Calculated properties

We ran r2SCAN on monoclinic CrF₄ in No. 14 and found that its magnetization M is 0.40 μB per atom. When trigonal MnSnTaS₆ in No. 156 is calculated with PBEsol+SOC, the magnetization M is 0.33 μB per atom. We ran r2SCAN on hexagonal RbVI₃ in No. 194 (lattice fixed to that of CsVI₃) and found that its magnetization M is 0.60 μB per atom. We ran HSE06 on Heusler MnPd₂In ((001) biaxial strain, ε = +1.5%) and found that its magnetization M is 1.17 μB per atom. When orthorhombic CuO₂ in No. 71 is calculated with PBEsol, the magnetization M is 0.21 μB per atom. When triclinic CoSnCl₅F in No. 1 (under an applied pressure of 0.5 GPa) is calculated with r2SCAN, the magnetization M is 0.38 μB per atom. We ran AM05 on SrIrRhO6 in P312 and found that its magnetization M is 0.14 μB per atom. We ran HSE06 on tetragonal Ba₂VS₂Se₂ in No. 139 and found that its magnetization M is 0.14 μB per atom. We ran r2SCAN on MnFeCo6B4 in Amm2 and found that its magnetization M is 1.11 μB per atom. We ran vdW-DF-cx on cubic Ti₃Rh in No. 225 (remark: not the ground state) and found that its magnetization M is 0.14 μB per atom. We ran r2SCAN+rVV10 on monoclinic CaFeOS in No. 4 ((100) biaxial strain, ε = +2.4%) and found that its magnetization M is 0.00 μB per atom. When L12 CrPt₃ in No. 221 is calculated with LDA, the magnetization M is 0.65 μB per atom. Experiment gives it a net moment of 0.63 μB/atom (from the magnetisation, on an annealed alloy). We ran LDA+SOC on FePt in P4/nmm and found that its magnetization M is 1.44 μB per atom. Measurements on FePt (L1_0, P4/mmm) find a saturation moment per atom of 1.7 μB (approximate value, magnetometry). We ran LDA on monoclinic Zr₄VWN₆ in No. 12 (remark: not the ground state) and found that its magnetization M is 0.13 μB per atom. When orthorhombic MgCr₂O₅ in No. 63 is calculated with PBEsol+U, the magnetization M is 0.50 μB per atom. We ran BLYP on CrWMo2Pt8 in I4/mmm and found that its magnetization M is 0.08 μB per atom.